DFT results

HSE06+D3(BJ) run on C6H5FN2 (space group P-1), at 1.5 GPa finished: calculated bandgap = 4.45 eV
r2SCAN run on KHI2 (space group R-3m) finished: E_form = -0.94 eV atom⁻¹
HSE06 run on Au4BSi (space group C2/m) finished: mean density of states in a window of roughly ±0.2 eV centred on E_F = 0.245 states/eV per atom
r2SCAN run on Ti3MnFe2 (space group P4/mmm) (remark: doubtful) finished: mean density of states in a window of roughly ±0.2 eV centred on E_F = 0.391 states/eV per atom, max. atomic spin moment m_s = 1.519 Bohr magnetons
HSE06 run on Zn2Au2La (space group I4/mmm) finished: V/N = 21.3 Å^3/atom
r2SCAN run on B2 YP finished: V/N = 21.0 Å^3/atom [measured: YP (Fm-3m): volume 22.69 Å³/atom (diffraction)]
PET-OMat-S (machine-learned potential) run on Mo3Co2NiSi3 (space group P3m1), +2% uniaxial strain along [1-100] finished: ΔE vs. the undeformed cell = 1.373 meV per atom, longitudinal stress in uniaxial tension (+) or compression (−) = 1.556 GPa
rVV10 run on CS2 (space group Cmce) finished: calculated bandgap = 2.66 eV
PBEsol run on Ag4S3 (space group I41/amd) finished: E_form = 0.06 eV atom⁻¹
r2SCAN+rVV10 run on Mn4V2GeSi (space group I4mm) (remark: doubtful) finished: mean density of states in a window of roughly ±0.4 eV centred on E_F = 0.586 states/eV per atom, DOS spin polarization near E_F = -88.11 %, max. atomic spin moment m_s = 1.113 Bohr magnetons
HSE06 run on Al4CdP4Se (space group R3m) finished: V/N = 21.8 Å^3/atom
r2SCAN+rVV10 run on MgNi2 (space group Pnma) finished: V/N = 12.2 Å^3/atom [measured: MgNi2 (P63/mmc): volume 13.29 Å³/atom (diffraction)]
LDA run on NbAg2 (space group P6/mmm) finished: E_form = 0.15 eV atom⁻¹
r2SCAN+rVV10 run on Re2Pt2Se5Te3 (space group P3m1) (remark: doubtful) finished: max. atomic spin moment m_s = 0.877 Bohr magnetons
r2SCAN run on MoW4Nb2Ta (space group R-3m) finished: E_form = -0.06 eV atom⁻¹
GW (G₀W₀@HSE06) run on Bi4Pt4Ti3 (space group I-42m), biaxially strained by +1% in the (100) plane finished: calculated direct gap E_g,dir = 1.344 eV